Li7Fe4VO12 in C2, monoclinic; PBE+U; enthalpy of formation: -2.11 eV per atom
Hf4S7Se in P3m1; DFT-LDA (remark: doubtful: it includes the strain energy of another functional's geometry); enthalpy of formation: -1.73 eV per atom
VSnS3Se in P3m1, trigonal; PBE+D3(BJ); enthalpy of formation: -0.61 eV per atom
WMoGe2Si2 in Cm, monoclinic; DFT (PBEsol); enthalpy of formation: -0.31 eV per atom
Fe4Co3Ni in P4/mmm, tetragonal; revPBE (remark: doubtful: it includes the strain energy of another functional's geometry); enthalpy of formation: -0.04 eV per atom
LiAgCl2 in P4/mmm, tetragonal; PET-OMat-S (machine-learned potential); enthalpy of formation: -1.24 eV per atom
InB7N8 in Cmm2; optB88-vdW (remark: doubtful: it includes the strain energy of another functional's geometry); enthalpy of formation: -1.01 eV per atom
Ru6GeSi in P4/mmm; PET-OMat-S (machine-learned potential); enthalpy of formation: 0.13 eV per atom
CuCoNiAl in F-43m; PW91 (remark: not the ground state; doubtful: it includes the strain energy of another functional's geometry); enthalpy of formation: -0.18 eV per atom
NbMoCo10 in R-3, rhombohedral; SevenNet-0 (machine-learned potential); enthalpy of formation: -0.06 eV per atom
MnP-type platinum monogermanide in Pnma, orthorhombic; DFT (PBEsol) (remark: doubtful: it includes the strain energy of another functional's geometry); enthalpy of formation: -0.50 eV per atom [experiment: formation enthalpy = -91 kJ/mol (by direct synthesis calorimetry)]
cadmium gallate in I-4, tetragonal; MACE-MPA-0 (machine-learned potential); enthalpy of formation: -1.77 eV per atom [experiment: CdGa2O4 (Fd-3m): formation enthalpy = -1356 kJ/mol (298 K, Kubaschewski's thermochemical tables)]
TiInP2 in P4/mmm, tetragonal; SevenNet-l3i5 (machine-learned potential); enthalpy of formation: -0.42 eV per atom
CrNi3Tl2Se4 in P-4m2; DFT-LDA (remark: doubtful: it includes the strain energy of another functional's geometry); enthalpy of formation: -0.14 eV per atom
NbMoSe4, 2D form; RPBE; enthalpy of formation: -0.70 eV per atom
Co2Cu3Al3 in P-6m2; DFT (PBEsol) (remark: doubtful: it includes the strain energy of another functional's geometry); enthalpy of formation: -0.15 eV per atom
AlBNP in P3m1, trigonal; PET-OMat-S (machine-learned potential); enthalpy of formation: -0.77 eV per atom
Hf2PtNiSi2 in P2_1/m, monoclinic; DFT (PBE) (remark: doubtful: it includes the strain energy of another functional's geometry); enthalpy of formation: -0.98 eV per atom
ordered In0.5Ga0.5S in R3m, rhombohedral; PBE+D3(BJ); enthalpy of formation: -0.62 eV per atom
CsPbIF2 in P4/mmm; r2SCAN meta-GGA; enthalpy of formation: -2.09 eV per atom
W2S3Te in P3m1; DFT (PBE) (remark: doubtful: it includes the strain energy of another functional's geometry); enthalpy of formation: -0.56 eV per atom
NaHgCl2 in P4/mmm, tetragonal; DFT-LDA; enthalpy of formation: -1.29 eV per atom
In2Ga3As5 in R3m; DFT-LDA; enthalpy of formation: -0.25 eV per atom
TlKPb2I6 in P4/mmm, tetragonal; DFT (PBEsol); enthalpy of formation: -0.83 eV per atom